First-principles data

We ran v2-sregTM on cubic W2CrFe (space group Fm-3m, cubic) (remark: doubtful) and found that its average electron speed at the Fermi level is 3.258 10⁵ m/s.
When monoclinic ordered Mg0.5Zn1.5OS (space group C2, monoclinic) is calculated with DFT-LDA, the effective mass of electrons is 0.18 m0.
When GaBP2 (space group Cm) is calculated with M11-L, the calculated E_g is 1.43 eV.
When orthorhombic TiV3C4 (space group Pmm2, orthorhombic) is calculated with AM05, the E_form is 0.08 eV atom⁻¹.
We ran DFT (PBEsol) on trigonal ordered Ga0.5Al1.5BP3 (space group P3m1, trigonal) and found that its direction-averaged hole mass m_h (harmonic mean) is 0.369 m0, its modulus of rigidity (Hill average) is 57.20 GPa, its VRH-averaged elastic modulus E is 144.0 GPa, its C11 is 173.5 GPa and its C12 is 55.38 GPa.
We ran HSE06 hybrid DFT on trigonal CaInVF6 (space group P312, trigonal) (-2.25% uniaxial strain along [0001]) (remark: without LO-TO splitting) and found that its top zone-centre optical mode is 505 cm^-1.
We ran DFT (PBEsol) on Hg3WN4 (space group I-42m) (remark: without LO-TO splitting) and found that its top zone-centre optical mode is 844 cm^-1.
We ran SevenNet-l3i5 (machine-learned potential) on tetragonal Ti2WRh3 (space group P4/mmm, tetragonal) and found that its E_form is -0.52 eV atom⁻¹.
We ran DFT-LDA on monoclinic ordered Mg2Ta0.5Nb0.5N3 (space group C2, monoclinic) and found that its V/N is 12.0 A^3/atom.
When B2PN (space group I-42d) is calculated with DFT-LDA, the effective mass of electrons is 0.33 m0.
We ran r2SCAN+D3(BJ)-ATM on orthorhombic Rb4I3BrF4 (space group Amm2, orthorhombic) (+1.5% uniaxial strain along [001]) and found that its strain-induced change in total energy is 1.060 meV per atom and its σ_uniaxial (tensile > 0) is 0.765 GPa.
When orthorhombic Ta3Ru4Cu (space group Pmmm, orthorhombic) (+1.5% uniaxial strain along [001]) is calculated with HSE06 hybrid DFT, the minimum optical phonon frequency ω_min at the Γ point (imaginary modes negative) is 86.18 cm^-1.
When hexagonal RhSn (space group P63/mmc, hexagonal) is calculated with HSE06 hybrid DFT, the V/N is 18.8 A^3/atom. When RhSn (P213) is measured, the volume is 16.90 Å³/atom (diffraction).
We ran PET-OMAD-S (machine-learned potential) on orthorhombic HfSSe (space group Pnma, orthorhombic) and found that its bulk modulus B_0 is 81 GPa.
We ran MN12-L on LaIrAl (space group P-62m) and found that its mean density of states in a window of roughly ±0.2 eV centred on E_F is 0.665 states/eV per atom.
We ran r2SCAN meta-GGA on Ga3Al2N4P (space group R3m) (+1% biaxial strain in the (10-10) plane) and found that its mean density of states in a window of roughly ±0.2 eV centred on E_F is 0.062 states/eV per atom, its strain-induced change in total energy is 2.419 meV per atom and its average in-plane normal stress (+ tensile, − compressive) is 3.215 GPa.